DFT results

- hexagonal WReS4 (space group P-6m2), at 4 GPa: rev-vdW-DF2 ΔV/V_0 -6.849 %
- trigonal AgAlS2 (space group P3m1): DFT (PBE) harmonic average of the effective mass of holes over crystal directions 0.773 mₑ
- tetragonal Cs2Cr4O9 (space group P42/m): PBE+U total magnetic moment per atom 0.53 μ_B/atom
- monoclinic ordered Sn0.25Si0.75O2 (space group C2/m), -1% biaxial strain in the (010) plane: DFT (r2SCAN) cell volume per atom 8.7 Å³/atom
- Cu2CdTiTe4 (space group I-42m): WC calculated band gap E_g 0.26 eV
- cubic NiTa2 (space group Fm-3m): WC calculated band gap E_g 0.00 eV [experimental value: NiTa2 (C16, I4/mcm): band gap 0 eV (a metal, no gap)]
- tetragonal YNbO4 (space group I41/a), at 5 GPa: DFT (r2SCAN) calculated band gap E_g 4.33 eV [experimental value: YNbO4 (monoclinic fergusonite, C2/c) at ambient pressure: band gap 4.55 eV (powder, UV-vis diffuse reflectance)]
- tetragonal Fe2Mn2Ni (space group I4mm): DFT (PBEsol) (remark: not the ground state) D_calc 8.493 g/cm³, mean NN distance 2.401 Å, unit cell dimension a 2.796 Å, lattice constant c 14.02 Å, Mn-site bond length averaged over the 14 nearest neighbours 2.582 Å
- In3Te4 (space group R-3m), +0.8% biaxial strain in the (0001) plane: PBE+D3(BJ) unit cell dimension a 4.319 Å, lattice constant c 39.55 Å, D_calc 6.665 g/cm³, mean NN distance 2.958 Å, shortest center-to-vertex distance in the In coordination polyhedron 2.895 Å, d_max from In to its first coordination shell 3.198 Å [experimental value: unstrained In3Te4 (hR7, R-3m): a = 4.27, c = 40.9 Å]
- NaCo4Sb12 (space group Im-3): DFT (PBE) cell volume per atom 22.7 Å³/atom
- monoclinic SnSi2 (space group Cm): DFT (PBE) (remark: doubtful) density of electronic states g(E) within roughly 0.4 eV on either side of the Fermi level 0.099 states/eV per atom
- rhombohedral ordered AlP0.75As0.25 (space group R3m), +4.5% shear strain between [0001] and [11-20]: DFT (PBE) electron effective mass 0.34 mₑ
- trigonal PbSbAsO6 (space group P312), +2% biaxial strain in the (0001) plane: DFT (PBE) frequency of the lowest Γ-point optical mode (negative values denote imaginary frequencies) 70.52 cm-1, direction-averaged optical dielectric constant 4.697, direction-averaged n(0) 2.167, linear birefringence (e-ray index minus o-ray index) -0.080
- cubic W3Ru (space group Pm-3n): revPBE cell volume per atom 15.9 Å³/atom
- tetragonal Cu2InAlSe4 (space group I-4): BLYP+D3 formation energy per atom -0.65 eV/atom
- hexagonal AlBNAs (space group P-6m2), at 3 GPa: PBE+D3(BJ) ΔV/V_0 -7.251 %
- hexagonal HfSiC2 (space group P63mc), at 7.5 GPa: DFT (PBEsol) unit cell dimension a 3.301 Å, lattice constant c 10.57 Å, D_calc 7.676 g/cm³, mean NN distance 1.921 Å, shortest center-to-vertex distance in the Si coordination polyhedron 1.832 Å, d_max from Si to its first coordination shell 1.970 Å
- tetragonal CoPtSn4 (space group P4/mmm): DFT (PBEsol) cell volume per atom 20.7 Å³/atom
- CuAl (space group Pm-3m): MACE-MPA-0 (machine-learned potential) C11 105.9 GPa, C12 118.8 GPa, C44 59.90 GPa
- monoclinic LaY3O6 (space group Cm), -0.8% uniaxial strain along [001]: DFT (PBEsol) d_max from La to its first coordination shell 2.677 Å, average transverse strain 0.345 %
- Mn2PCl (space group P-6m2): MACE-MPA-0 (machine-learned potential) (remark: without LO-TO splitting) highest phonon wavenumber at q = 0 (without LO–TO splitting) 318 cm-1
- tetragonal HfTaCSi (space group P4/mmm): DFT (PBE) cell volume per atom 15.0 Å³/atom
- monoclinic GeSi5 (space group C2/m): DFT (PBEsol) shortest center-to-vertex distance in the Ge coordination polyhedron 2.393 Å, d_max from Ge to its first coordination shell 2.445 Å
- monoclinic ordered Sn0.4Ge0.6Se (space group C2/m), +2% biaxial strain in the (001) plane: DFT (PBEsol) calculated band gap E_g 0.00 eV [experimental value: Sn0.4Ge0.6Se (Pnma): band gap 1.05 eV (nanostructure, diffuse reflectance)]
- Nb2O5 (space group Pbam): DFT (PBE) cell volume per atom 17.7 Å³/atom [experimental value: Nb2O5 (C2/c): volume 11.91 Å³/atom (diffraction)]
- hexagonal Cd3Al2Sn3C2 (space group P-6m2), at 3 GPa: DFT (r2SCAN) unit cell dimension a 3.897 Å, lattice constant c 15.67 Å, D_calc 6.215 g/cm³, mean NN distance 2.368 Å, average distance from the Sn site to its first coordination shell 2.224 Å
- trigonal ZrMoN2 (space group P-3m1), +1.5% biaxial strain in the (11-20) plane: r2SCAN+D3(BJ) cell volume per atom 11.2 Å³/atom
- tetragonal Ba2ZrSnO6 (space group P4/mmm), -1.5% biaxial strain in the (100) plane: PET-OMAD-S (machine-learned potential) cell volume per atom 14.0 Å³/atom
- ice VIII (H2O) (space group I41/amd), +1% biaxial strain in the (001) plane, other dimensions held: GW (G₀W₀@PBE) calculated band gap E_g 8.56 eV [experimental value: unstrained H2O (ice, P63/mmc): optical gap 7.4 eV (ultraviolet absorption edge)]
- hexagonal Au2GaBC2 (space group P-6m2): DFT (PBEsol) cell volume per atom 12.7 Å³/atom
- orthorhombic ordered Ta0.5Nb0.5P (space group Imm2): DFT (PBEsol) frequency of the lowest Γ-point optical mode (negative values denote imaginary frequencies) 163.2 cm-1
- monoclinic CrTaTe4 (space group P2/m), no spin: rev-vdW-DF2 density of electronic states g(E) within roughly 0.4 eV on either side of the Fermi level 0.828 states/eV per atom, energy referenced to the state obtained from a ferromagnetic (FM) initial guess 495.6 meV per Cr atom